r2SCAN+rVV10 predicts that Na2InAlS4 (I-4) has a bulk modulus B0 of 34 GPa.
When AlCCrV (MAX 211, P63/mmc) is measured, the bulk modulus is 219 GPa (anvil cell compression). r2SCAN gives AlCCrV (P6₃mc, No. 186) a bulk modulus B0 of 160 GPa.
When MoS2 (P63/mmc) is measured, the bulk modulus is 53.4 GPa (powder, energy-dispersive synchrotron XRD in a diamond anvil cell). r2SCAN+rVV10 gives 1T-MoS2 (P-3m1) a bulk modulus B0 of 52 GPa.
r2SCAN gives Sc2PdAu (Fm-3m) a bulk modulus B0 of 120 GPa.
r2SCAN predicts that CuIn₃Sr₂ (Cm, No. 8) has a bulk modulus B0 of 43 GPa.
r2SCAN+rVV10 gives MnTe₃Zr (P2₁/m, No. 11) a bulk modulus B0 of 58 GPa.
r2SCAN gives GeLa₂Pt (P2₁/m, No. 11) a bulk modulus B0 of 72 GPa.
r2SCAN predicts that CuGa (C2/m, No. 12) has a bulk modulus B0 of 115 GPa.